First-principles data

crystal & symmetry & case & functional & remark & theoretical band gap [eV] & observed \\
\hline
ZnHgSSe & P3m1 & at 1.5 GPa & PBEsol & - & 0.17 & - \\
monoclinic O6 Pb2 Sn1 Ti1 & P2_1/c & (001) in-plane biaxial strain of +3%, no out-of-plane cell relaxation & LDA & - & 1.44 & - \\
MoReS4 & P-6m2 & at 3 GPa & LDA & - & 0.00 & - \\
hexagonal Au2 In1 Sb1 & P-6m2 & in the InCu2Sb lattice & vdW-DF-cx & - & 0.00 & - \\
CuAu-ordered GaAlN2 & - & - & HSE06@PBE & - & 3.95 & - \\
hexagonal Co1 Sb3 Sc5 & P6_3/mcm & - & PBE & - & 0.00 & - \\
C40 molybdenum disilicide & - & +2.4% [1-100] uniaxial strain, lateral dimensions fixed & HSEsol & - & 0.52 & - \\
Sr2AlTaO6 & P4/mmm & - & HSE06@PBE & - & 2.98 & - \\
zinc blende titanium carbide & - & - & r2SCANh & - & 1.14 & - \\
cubic STO & - & +1.6% [111] uniaxial strain, lateral dimensions fixed & rSCAN & - & 2.22 & unstrained SrTiO3 (Pm-3m): band gap = 3.2 eV (powder, photoelectrochemical photocurrent spectrum) \\
MgCuO2 & Amm2 & on the lattice of MgSnO2 & LDA & - & 0.00 & - \\
CuAu-ordered InGaSb2 & P-4m2 & -3% biaxial strain in the (110) plane & HSEsol & doubtful: the step to a band edge, which was taken from another method's bands, may not hold here & 0.00 & unstrained Ga0.5In0.5Sb (alloy, F-43m): band gap = 0.34 eV \\